With PET-OMAD-S (machine-learned potential), we obtain for MoPt2Si3 (Pmc21) (-1% uniaxial strain along [001]) a V/N of 14.5 A^3/atom. Experiment gives unstrained MoPt2Si3 (Pmc21) a volume of 14.57 Å³/atom (293 K, diffraction).

With r2SCAN+D4, we obtain for KMgSb (P4/nmm) (-4.5% biaxial strain in the (110) plane) a V/N of 29.5 A^3/atom. Experiment gives unstrained KMgSb (P4/nmm) a volume of 31.65 Å³/atom (diffraction).

Calculations on As4S3Te3 (No. 71) (at a pressure of 2 GPa) with LDA yield a V/N of 21.2 A^3/atom.

Calculations on TiPbS2Se2 (No. 156) ((0001) biaxial strain, ε = -0.75%) with rev-vdW-DF2 yield a V/N of 23.1 A^3/atom.